Q: What does rVV10 give for C6HBr2N3O6 in #5 (P = 4.5 GPa)?
A: The lowest q = 0 optical phonon frequency ν_opt (minus sign if imaginary) is 51.69 cm⁻¹.

Q: What does r²SCAN+D3(BJ)+SOC give for ordered MoTa0.5Nb0.5As3 in #8 (P = 6 GPa)?
A: The calculated band gap is 0.0 eV.

Q: What does PET-OMat-S+D3(BJ) (machine-learned potential) give for NaTlBr2Cl2 in #8?
A: The E_f is -1.2 eV per atom.

Q: What does DFT-r2SCAN give for Ru3Ni3Ge2Si2 in #8 (+0.5% (010) biaxial strain)?
A: The longest center-to-vertex distance in the Ru coordination polyhedron is 3.257 Å and the out-of-plane strain ε⊥ for the (010) orientation is -0.492 %.

Q: What does DFT-HSE06 give for ordered Mg0.25Zn0.75S0.25Te0.75 in #38?
A: The E_f is -0.7 eV per atom.

Task: estimate the MS-PBEl result for BaFeS2O8 in #164.
Answer: maximum site-projected spin moment 3.703 μ_B

Task: estimate the MS2 result for K3WO4F in #215 (remark: doubtful: it includes the strain energy of another functional's geometry).
Answer: E_f -2.3 eV per atom

Q: What does DFT-PBEsol give for SmB5C in #99 (-0.5% (001) biaxial strain)?
A: The density of electronic states g(E) within roughly 0.2 eV on either side of the Fermi level is 1.385 states/eV per atom, the spin polarization near the Fermi level is 91.36 %, the maximum site-projected spin moment is 5.498 μ_B, the strain energy is 0.774 meV per atom and the mean in-plane stress (negative in compression) is -2.495 GPa.

Q: What does DFT-HSE06 give for TiRhPtZn in #119?
A: The density of electronic states g(E) within roughly 0.4 eV on either side of the Fermi level is 0.411 states/eV per atom.

Task: estimate the PET-OMat-S (machine-learned potential) result for V4CoNi3Si4 in #25.
Answer: E_f -0.2 eV per atom

Task: estimate the PET-OMAD-S (machine-learned potential) result for W3GaC2 in #194.
Answer: VRH shear modulus G 89.17 GPa, Young's modulus (Voigt–Reuss–Hill average) 237.9 GPa, single-crystal elastic constant C11 315.5 GPa, single-crystal elastic constant C12 161.5 GPa, single-crystal elastic constant C13 217.4 GPa and single-crystal elastic constant C33 351.8 GPa

Q: What does DFT-r2SCAN give for RhAlCu2 in Pmm2 (-2% biaxial strain in the (001) plane)?
A: The V/N is 13 Å³/atom.

Q: What does HSE06@PBE give for Gd2S3-type yttrium oxide?
A: The calculated band gap is 4.5 eV.
When Y2O3 (Ia-3) is measured, the optical gap is 5.61 eV (polycrystal, Tauc analysis of the UV absorption edge).

Task: estimate the r²SCAN+D3(BJ) result for HF3 in P21/m (remark: doubtful: it relaxed to a cell whose proportions differ from the given one's by over 8%).
Answer: V/N 11 Å³/atom

Q: What does r²SCAN+D3(BJ) give for CClN in #107 (remark: doubtful)?
A: The directional harmonic mean hole mass ⟨1/mh*⟩⁻¹ is 1.677 mₑ.

Task: estimate the PET-OMat-S (machine-learned potential) result for Au3TeSe3Br in R3m (remark: without LO-TO splitting).
Answer: highest phonon wavenumber at q = 0 (without LO–TO splitting) 220 cm⁻¹